Calculated properties

compound; space group; case; method; remark; result; expt.
Sr2Os4GeP3; Amm2; -; vdW-DF-C09; doubtful: it includes the strain energy of another functional's geometry; E_form -0.54 eV atom⁻¹; -
alpha-Ti; P63/mmc; sheared by +4.5% between the [0001] and [11-20] axes; PET-OMat-S (machine-learned potential); -; "E_strain 4.669 meV atom⁻¹; shear stress τ 1.786 GPa"; -
YFe2C2; I4/mmm; -; r2SCAN; -; "density of states within about 0.2 eV of the Fermi energy 0.487 states/eV per atom; Voigt–Reuss–Hill shear modulus 94.22 GPa; VRH-averaged elastic modulus E 240.1 GPa; single-crystal elastic constant C11 351.8 GPa; single-crystal elastic constant C12 94.52 GPa; single-crystal elastic constant C13 119.5 GPa"; -
C28H30O2S2; P-1; pressure: 3 GPa; HSE06+D3(BJ); doubtful: the cell isn't fully relaxed; average electron effective mass 1.22 m0; -
thortveitite-type In2Si2O7; -; uniaxial strain ε = -1.6% along [001]; BEEF-vdW; -; calculated VBM–CBM gap 3.11 eV; -
Ca2PdCuP2; P-6m2; (0001) in-plane biaxial strain of -1%; LDA; -; V/N 18.0 Å^3/atom; -
BaCaMnO4; I4mm; -; r2SCAN; -; V/N 13.2 Å^3/atom; -
Bi3Se4; R-3m; -; r²SCAN+rVV10; -; E_form -0.34 eV atom⁻¹; formation enthalpy -204.5 kJ/mol, or -0.3028 eV/atom (powder, 298 K, EMF of concentration cells)
CoPd2Ni9; P4/mmm; -; r2SCAN; -; "a-axis length 3.593 Å; lattice constant c 10.59 Å; theoretical density 9.720 g/cc; nearest-neighbor distance averaged over all atoms 2.489 Å"; -
Ge9C7; P3m1; -; GFN1-xTB (tight binding); doubtful: it relaxed to a cell whose proportions differ from the given one's by over 8%; density of states within about 0.4 eV of the Fermi energy 0.296 states/eV per atom; -
Cd3MgSe4; R3m; -; rVV10; -; average electron effective mass 0.07 m0; -
Au2InBi2; P63/mmc; pressure: 8 GPa; MS-B86bl; -; density of states within about 0.2 eV of the Fermi energy 0.303 states/eV per atom; -